Simulation summary

AgAlS2 in P3m1, ε_[0001] = -0.75%, uniaxial
functional: r²SCAN
volume: 18.2 Å³/atom
experiment: unstrained AgAlS2 (P3m1): volume = 18.14 Å³/atom (diffraction)

LiMgRhSn in F-43m
functional: PET-OMAD-S (machine-learned potential)
remark: without LO-TO splitting
highest zone-center phonon: 365 cm-1

HfNbCN in P3m1
functional: r²SCAN
resistivity from phonons at 300 K (in the basal plane): 32.65 μΩ cm
resistivity from phonons at 300 K (along c): 18.16 μΩ cm
electron-phonon coupling constant λ: 0.291
electrons' mean free path at 300 K: 15.01 nm

face-centered cubic Li
functional: r²SCAN
electron-phonon coupling constant λ: 0.369
electrons' mean free path at 300 K: 11.94 nm
experiment: Li (phase not stated): electron–phonon coupling constant = 0.45 (point-contact (transport-like) lambda, free-electron model, point-contact spectroscopy)

vacancy-ordered double perovskite Cs2PbCl6 in Fm-3m
functional: GW (G0W0@PBE)
calculated band gap: 3.08 eV

AlCV2 MAX phase in P6_3/mmc, under 9 GPa
functional: LDA
volume: 11.0 Å³/atom

CaRh2Ge2 in I4/mmm
functional: PET-OMAD-S (machine-learned potential)
shear modulus (Hill average): 52.62 GPa
Young's modulus (Hill average): 136.1 GPa
elastic constant C11: 177.0 GPa
elastic constant C12: 82.74 GPa
elastic constant C13: 76.34 GPa
elastic constant C33: 161.3 GPa

galena (PbS) in Fm-3m, biaxially strained by +1.5% in the (001) plane
functional: r²SCAN
energy relative to the unstrained cell: 5.189 meV/atom
mean in-plane stress, positive in tension: 2.058 GPa

bromargyrite (AgBr), under 4 GPa
functional: PBEsol
calculated band gap: 0.51 eV
experiment: AgBr (Fm-3m) at ambient pressure: band gap = 2.81 eV (approximate)

AlB2-type MgB2 in P6/mmm, -1% uniaxial strain along [11-20]
functional: PBEsol
lattice constant c: 3.509 Å
density: 2.700 g/cm³
mean distance to the nearest neighbour: 1.999 Å
shortest distance from B to its first shell of neighbours: 1.758 Å
longest distance from B to its first shell of neighbours: 1.763 Å
mean transverse strain: 0.136 %
experiment: unstrained MgB2 (P6/mmm): density = 2.57 g/cm³; unstrained MgB2 (hexagonal, P6/mmm): a = 3.086, c = 3.524 Å

wurtzite SZn in P6_3mc, biaxially strained by +0.75% in the (0001) plane
functional: PBE
energy relative to the unstrained cell: 0.976 meV/atom
mean in-plane stress, positive in tension: 1.054 GPa

MgNi2Sn in Fm-3m
functional: PET-OMAD-S (machine-learned potential)
remark: without LO-TO splitting
highest zone-center phonon: 288 cm-1

La2O2Se in P-3m1, +2.25% uniaxial deformation along [0001], cell otherwise fixed
functional: HSE06@PBE
calculated band gap: 3.38 eV

calcite CaCO3 in R-3c, -1.5% uniaxial strain along [0001]
functional: PBEsol
remark: without LO-TO splitting
highest zone-center phonon: 1434 cm-1
experiment: CaCO3 (calcite, R-3c): highest zone-centre phonon = 1440 cm⁻¹ (powder, film, micro-Raman)

CrW in Pm-3m
functional: r²SCAN
volume: 13.6 Å³/atom

moissanite-6H (CSi), P63mc before relaxation
functional: HSEsol
calculated band gap: 2.90 eV
experiment: band gap = 2.86 eV (α (mainly 6H), 298 K)

rhombohedral perovskite KNbO3
functional: PET-MAD-S 1.6+D3(BJ) (machine-learned potential)
volume: 12.9 Å³/atom
experiment: KNbO3 (P4mm): volume = 12.98 Å³/atom (diffraction)

RuSiW in F-43m
functional: PBEsol
shear modulus (Hill average): 85.83 GPa
Young's modulus (Hill average): 230.2 GPa
elastic constant C11: 323.4 GPa
elastic constant C12: 201.1 GPa
elastic constant C44: 107.7 GPa
Poisson's ratio (Hill average): 0.341

AgCuTi2 in P3m1
functional: EAM (force field)
remark: without LO-TO splitting
highest zone-center phonon: 271 cm-1

HgZn2Se2Te in P3m1
functional: PBE0
calculated smallest direct gap: 1.626 eV

BHfSiZr in P4/mmm
functional: LDA
formation energy: -0.41 eV/atom

TeZn in R3m
functional: PBEsol
elastic Debye temperature: 226.0 K
experiment: TeZn (F-43m): Debye temperature = 219.3 K (calorimetric, extrapolated to 0 K)

FLi, under 15 GPa
functional: PET-OMAD-S (machine-learned potential)
remark: without LO-TO splitting
highest zone-center phonon: 378 cm-1
experiment: FLi (Fm-3m) at ambient pressure: highest zone-centre phonon = 305.2 cm⁻¹

InP, biaxially strained by +2% in the (110) plane
functional: PBE0@PBE
calculated band gap: 1.65 eV
experiment: InP (F-43m): band gap = 1.3 eV (p-type)

alpha-ClCs in Pm-3m
functional: LDA
shear modulus (Hill average): 14.27 GPa
Young's modulus (Hill average): 35.98 GPa
elastic constant C11: 44.60 GPa
elastic constant C12: 15.27 GPa
elastic constant C44: 14.02 GPa
experiment: shear modulus = 10.1 GPa (298 K, Hill average of single-crystal elastic constants, ultrasonic), Young's modulus = 25 GPa, C11 = 36.64 GPa (ClCs type, single crystal, 298 K, adiabatic), C12 = 9 GPa (ClCs type, 298 K), C44 = 8 GPa (ClCs type, 298 K)

MgHgO2 in P-4m2
functional: PBEsol
formation energy: -1.42 eV/atom

GaN3Sc2 in I4/mmm, ε_[001] = -4.5%, uniaxial
functional: PBE
calculated smallest direct gap: 0.421 eV

hcp Zn in P63/mmc
functional: PBE+D3
volume: 14.2 Å³/atom
experiment: volume = 15.21 Å³/atom (diffraction)

fluorite-type H2La in Fm-3m
functional: PBEsol
lattice constant a: 5.595 Å
density: 5.344 g/cm³
mean distance to the nearest neighbour: 2.423 Å
experiment: a = 5.663 Å (cubic, 0 K), density = 5.14 g/cm³ (fcc)

cubic CaF2, ε_[001] = +1%, uniaxial
functional: HSE06@PBE
calculated band gap: 9.43 eV
experiment: unstrained CaF2 (fluorite, Fm-3m): band gap = 12.0 eV

N4Nb2TaTi in P4mm
functional: r²SCAN
density: 9.364 g/cm³
mean distance to the nearest neighbour: 2.175 Å
lattice constant a: 3.058 Å
lattice constant c: 8.926 Å
mean distance from the Ti site to its 6 nearest neighbours: 2.176 Å

C2HfTa in P-3m1
functional: LDA
density of states within about 0.2 eV of the Fermi level: 0.291 states/eV per atom
mean Fermi velocity: 6.043 10⁵ m/s